Formula; Symmetry; System; Method; Remark; Result; experimental value
V2InC; P63/mmc; under +1.5% of biaxial strain in the (0001) plane (on the ordered crystal's own axes); LDA; -; density of states within about 0.4 eV of the Fermi energy 0.704 states/eV per atom; -
MnLiF₃; R-3; -; GGA-PBEsol; -; maximum site-projected spin moment 4.522 Bohr magnetons; -
ZnTi₂Si; Pmmm; -; PET-MAD-S 1.6 (machine-learned potential); without LO-TO splitting; highest-frequency Γ mode without LO–TO splitting 333 cm-1; -
Ga₃PAs₂; Imm2; neutral antisite As on the Ga sublattice (next to 2 As and 2 P), 30-atom supercell, referenced to the pure elements; r²SCAN+D3(BJ)-ATM; doubtful: it includes the strain energy of another functional's geometry; formation enthalpy 2.57 eV; -
wurtzite CdO; P6₃mc; neutral native Cd interstitial, Cd-rich environment, 36 atoms per supercell; PBE+D3; doubtful: it includes the strain energy of another functional's geometry; formation enthalpy 1.69 eV; -
AlGa₃InN₅; Cm; -; GGA-PBE; -; "lattice constant a 10.84 Å; b-axis length 3.256 Å; cell parameter along the c axis 8.006 Å"; -
NbLiF₆; R-3; -; GGA-PBEsol; -; "lattice constant a 5.516 Å; cell parameter along the c axis 13.57 Å"; a = 5.318, c = 13.586 Å (299 K, synchrotron powder XRD)
alpha-MgH2; P42/mnm; -; r²SCAN; -; theoretical minimum direct band gap 5.258 eV; -
InAlGa2As2Sb2; Pm; -; PET-OMAD-S (machine-learned potential); -; bulk modulus 54 GPa; -
GaZrHf; Ima2; -; TPSS; doubtful: it includes the strain energy of another functional's geometry; ΔH_mix relative to Zr₂Ga (I4/mcm) and Hf₂Ga (I4/mcm) 3.458 meV/atom; -
Al₃GaCdZnO₈; R3m; -; GGA-PBE; -; "theoretical width of the largest electronic gap close to EF 2.996 eV; theoretical energy gap between occupied and unoccupied states 2.996 eV"; -
alpha′-InAg₃; -; -; SevenNet-0 (machine-learned potential); -; ΔEf -0.05 eV atom⁻¹; -
half-Heusler PtScSb; F-43m; Pt-site Au, 1 in every 8 substituted; r²SCAN; -; substitutional energy 2.18 eV; -
Cu₅Au₂Pd; P4/mmm; Au-site Li (next to 8 Cu and 4 Pd), 1 in every 8 substituted; GGA-PBE; -; density of states within about 0.4 eV of the Fermi energy 0.300 states/eV per atom; -
PdNi; R-3m; (11-20) surface, 6.7 Å film; GGA-PBEsol; -; electron work function 4.62 eV; -
CaLaAlO4; I4mm; neutral Ca vacancy, 35-atom cell, from the pure elements; MACE-MPA-0 (machine-learned potential); -; formation enthalpy 6.93 eV; -
Ru₃LuC; Cmmm; neutral native C interstitial, biaxial ε∥ = +2.4%, (110) plane in the ordered lattice's basis, cell size 30 atoms; GGA-PBEsol; -; density of states within about 0.4 eV of the Fermi energy 0.530 states/eV per atom; -
Ti₂LaKO₆; I-42m; -; SevenNet-0 (machine-learned potential); -; ΔEf -3.05 eV atom⁻¹; -
β-HgS; F-43m; (110) surface, 12.5 Å film; r²SCAN; -; electron affinity 5.05 eV; -
Bi₃Ca₂K₅; I4/mmm; -; GGA-PBE; -; ΔEf -0.54 eV atom⁻¹; -
NiRuSi₂(110) surface; P4/mmm; 4.1 Å thick film; RPBE; -; theoretical bandgap 0.00 eV; -
HfSi; -; (100) film, about 14 Å thick, with Zr for the outermost Hf; HSE; -; theoretical bandgap 0.00 eV; -
PbSnI6; R3; sheet, 1 layer; LDA; -; electron affinity 5.57 eV; -
Ga₃InTeSe₃; P3m1; Te-site Bi, 1 in every 4 substituted; PBE+D3(BJ); -; theoretical energy gap between occupied and unoccupied states 0.000 eV; -
GaLi₂(010) surface; Cmcm; 18.7 Å thick film; PBEsol+D3(BJ); -; electron work function 3.68 eV; -
hcp Zr(11-20) surface; -; 6.4 Å thick film; r²SCAN; doubtful: the cell's symmetry or starting geometry may have kept it from a lower structure; density of states within about 0.4 eV of the Fermi energy 1.332 states/eV per atom; -
HfSnO4; Cmmm; (100) surface, 13.6 Å film; r²SCAN; -; surface energy per unit area 1.17 J m⁻²; -
Ni₂GeSi(100) surface; P2₁; 4.6 Å thick film; GGA-PBEsol; -; electron work function 4.65 eV; -
AlGaInAs₃(010) surface; Imm2; 8.2 Å thick film; GGA-PBEsol; -; theoretical minimum direct band gap 1.171 eV; -
AlWN₂(11-20) surface; P3m1; 5.9 Å thick film; r²SCAN; -; electron affinity 3.43 eV; -
SnRbCsClI₅; Imm2; -; GGA-PBEsol; -; highest Gamma-point phonon wavenumber of the calculated cell 262.1 cm-1; -
YVAl6; I4mm; (100) surface, 10.0 Å film; PET-OMat-S (machine-learned potential); -; surface energy per unit area 1.15 J m⁻²; -